DFT results

We ran PBEsol on K2PdCl4 in P4/mmm and found that its volume is 28.5 Å³ per atom. As measured, it has a volume of 28.77 Å³/atom (diffraction).
We ran rigid-ion Morse (force field) on MgSnSiO5 in Amm2 and found that its volume is 11.4 Å³ per atom.
When Sc4AlN5 in R-3m (+3% (0001) biaxial strain) is calculated with MACE-MPA-0+D3(BJ) (machine-learned potential), the volume is 11.1 Å³ per atom.
We ran r2SCAN on Nb3Mo3C4 in P4mm (at 5 GPa) and found that its volume is 12.1 Å³ per atom.
When HfMoN2 in P-3m1 (-1% (10-10) biaxial strain) is calculated with MACE-MPA-0 (machine-learned potential), the volume is 11.2 Å³ per atom.
We ran LDA on ScB3N4 in Pmm2 and found that its volume is 8.9 Å³ per atom.
We ran PBEsol on BaSrBi6 in P4/mmm (uniaxial strain ε = -1% along [100]) and found that its volume is 31.8 Å³ per atom.
When HgZnTe2 in P-4m2 is calculated with PET-OMat-S (machine-learned potential), the volume is 33.1 Å³ per atom.